Simulation summary

Zr3TiSi4 [Pm] / r2SCAN-L / V/N 17.0 Å^3/atom
orthorhombic Ir1 Si2 [#58] / LDA / density of states within about 0.2 eV of the Fermi energy 0.335 states/eV per atom
Na3Sr3AsSb2 [P-62m], at 3 GPa / PET-OMat-S (machine-learned potential) / V/N 28.5 Å^3/atom
orthorhombic Cu1 K1 S1 [#62] / PBEsol / Debye temperature from elastic constants 155.6 K
cubic double perovskite Ba2MgWO6 / r2SCAN / theoretical density 7.196 g/cc / cell parameter a 8.114 Å; vs experiment: a = 8.099 Å (powder X-ray diffraction)
Ca2RuGaN [P4/mmm] / HSE06 / density of states within about 0.2 eV of the Fermi energy 0.255 states/eV per atom / shear modulus (VRH average) 51.38 GPa / E_Hill 128.4 GPa / second-order elastic constant C11 145.5 GPa / second-order elastic constant C12 4.92 GPa / second-order elastic constant C13 48.27 GPa
ScRhPt2 [P4/mmm], -1% uniaxial strain along [100] / HSE06 / V/N 15.2 Å^3/atom
tetragonal Au1 Zr1 [#129] / r2SCAN / ρλ perpendicular to the c-axis 12.21 10⁻¹⁶ Ω m² / product of resistivity and electron mean free path along the c direction 17.63 10⁻¹⁶ Ω m²